DFT-r2SCAN predicts that ordered W0.5Mo0.5C (space group Pmm2, No. 25) has a shear modulus G of 273 GPa, an elastic modulus (E) of 663 GPa, a ν of 0.21, a crystallographic density D_x of 12.2 g/cm3, a modulus of hydrostatic compression of 381 GPa and a universal anisotropy index A^U of 0.16. In the lab, W0.5Mo0.5C (alloy, P-6m2) shows a bulk modulus of 399.9 GPa (in situ high-pressure XRD).

DFT-r2SCAN gives CuInZrS3 (space group P2_1/m, No. 11) a magnitude of e²qQ/h at the In site of 44.5 MHz, a highest pure quadrupole resonance frequency of indium of 7.17 MHz, a principal component of the electric field gradient at the zirconium site of -2.57 ×10²¹ V/m², an electric field gradient asymmetry η at the zirconium nucleus of 0.68, a magnitude of e²qQ/h at the Zr site of 11.0 MHz and a highest pure quadrupole resonance frequency of zirconium of 3.06 MHz.

DFT-r2SCAN gives Sc3Co2Al (space group P4/mmm, No. 123) a mean Sc Bader volume of 11.3 Å3, a mean Co Bader volume of 21.5 Å3 and a mean Al Bader volume of 24.7 Å3.

DFT-r2SCAN gives Y2Co3Ge5 (space group Ibam, No. 72) a partial DOS of Y 4d states at E_F per eV and Y atom of 0.48, a partial DOS of Co 3d states at E_F per eV and Co atom of 0.74, a partial DOS of Ge 4s states at E_F per eV and Ge atom of 0.029 and a partial DOS of Ge 4p states at E_F per eV and Ge atom of 0.23.

DFT-r2SCAN predicts that Mg2RhH5 (space group P4/nmm, No. 129) has a principal component of the electric field gradient at the rhodium site of -5.85 ×10²¹ V/m² and an electric field gradient asymmetry η at the rhodium nucleus of 0.00.

DFT-r2SCAN predicts that Ca3Pt7Cu2 (space group R-3m) has a Fermi-level density of states g(E_F) in the presence of SOC of 0.54 per eV per atom and a cohesive energy including spin-orbit coupling of 4.95 eV per atom.

DFT-r2SCAN gives hexagonal MnNiGe (space group P63/mmc) a magnitude of e²qQ/h at the Ni site of 8.94 MHz, a highest pure quadrupole resonance frequency of nickel of 4.71 MHz, a principal component of the electric field gradient at the germanium site of 12.7 ×10²¹ V/m², an electric field gradient asymmetry η at the germanium nucleus of 0.09, a magnitude of e²qQ/h at the Ge site of 60.2 MHz and a highest pure quadrupole resonance frequency of germanium of 10.0 MHz.

GW (G0W0 from r2SCAN) gives CdZnSeS (space group P3m1) a calculated minimum direct band gap of 2.54 eV, a spectral weight of the quasiparticle peak at the VBM of 0.78, a quasiparticle weight at the conduction band minimum of 0.81, a calculated band gap with SOC of 2.46 eV and a calculated smallest direct gap including spin–orbit coupling (SOC) of 2.46 eV. As measured, Cd0.5Zn0.5S0.5Se0.5 (wurtzite, P63mc) has a band gap of 2.43 eV (film, 300 K, optical transmission) and a band gap of 2.45 eV (film, 300 K, optical transmission).

DFT-r2SCAN predicts that Ba5Pb3 (space group I4/mcm, No. 140) has an unscreened plasma frequency of 0.91 eV, a root-mean-square Fermi velocity of 2.65 ×10⁵ m/s, a ρ_0 × λ of 167 ×10⁻¹⁶ Ω m², a smallest principal plasma frequency of 0.68 eV, a largest principal plasma frequency of 1.00 eV and a resistivity–mean free path product along the best axis of 137 ×10⁻¹⁶ Ω m².

DFT-r2SCAN gives Yb2AmNbO6 (space group Pc, No. 7) an electron occupation of the 5d subshell per ytterbium atom of 1.0, an E_F-referenced center of mass of the occupied Yb 5d partial DOS of -5.69 eV, an electron occupation of the 4f subshell per ytterbium atom of 13.5, an E_F-referenced center of mass of the occupied Yb 4f partial DOS of -0.95 eV, an electron occupation of the 6d subshell per americium atom of 1.0 and an E_F-referenced center of mass of the occupied Am 6d partial DOS of -5.58 eV.

DFT-r2SCAN predicts that VCoRuAl (space group F-43m, No. 216) has a magnetic moment of 0.00 μB per atom.

DFT-r2SCAN gives YbGa2H2 (space group P-3m1, No. 164) a lightness (L*) of 72, an a* coordinate in CIELAB color space of -1, a CIELAB b* (+ yellow, − blue) of -1 and a chroma C* of 1.